hybrid DFT (HSE06) predicts that C15H10ClN3O5 (space group P-1, No. 2) has a theoretical band gap of 2.1 eV. hybrid DFT (HSE06) predicts that Ba3YFe2O9 (space group P3m1) has a theoretical band gap of 1.3 eV. DFT (r2SCAN) predicts that Al1 Cr6 Sn1 (space group R-3, No. 148) has a theoretical band gap of 0.0 eV. DFT (r2SCAN) gives Ga2 Hf1 Pt4 Y1 (space group P-6m2, No. 187) a theoretical band gap of 0.0 eV. hybrid DFT (HSE06) predicts that Cu1 Pd1 Se2 (space group P-1, No. 2) has a theoretical band gap of 0.0 eV. r2SCAN+rVV10 gives Ba8 H1 P5 (space group I-4, No. 82) a theoretical band gap of 1.5 eV. hybrid DFT (HSE06) gives C16H11N4O3Re (space group P-1, No. 2) a theoretical band gap of 2.7 eV. hybrid DFT (HSE06) predicts that La6BO6N3 (space group Cmcm) has a theoretical band gap of 2.0 eV. hybrid DFT (HSE06) predicts that CuIn5Te8 (space group P-42m) has a theoretical band gap of 1.1 eV. Experimentally, CuIn5Te8 (alloy, I-42m) has a band gap of 0.94 eV (UV-vis absorption). hybrid DFT (HSE06) predicts that Cu6MnWSe8 (space group P-4m2) has a theoretical band gap of 0.0 eV. DFT (r2SCAN) gives Cu10 Mn2 S13 Sb4 (space group I-42m, No. 121) a theoretical band gap of 0.8 eV. hybrid DFT (HSE06) gives Ba1 Cr2 O8 Y1 (space group C2, No. 5) a theoretical band gap of 1.8 eV. hybrid DFT (HSE06) gives potassium tetrafluoronickelate(II) (space group I4/mmm, No. 139) a theoretical band gap of 6.3 eV. hybrid DFT (HSE06) predicts that thallium fluoroberyllate (space group Pnma, No. 62) has a theoretical band gap of 5.4 eV. hybrid DFT (HSE06) gives C1 Na1 Ni1 O7 S1 (space group P2_1, No. 4) a theoretical band gap of 2.2 eV. hybrid DFT (HSE06) predicts that Cs1 Np1 S2 (space group P6_3/mmc, No. 194) has a theoretical band gap of 1.2 eV.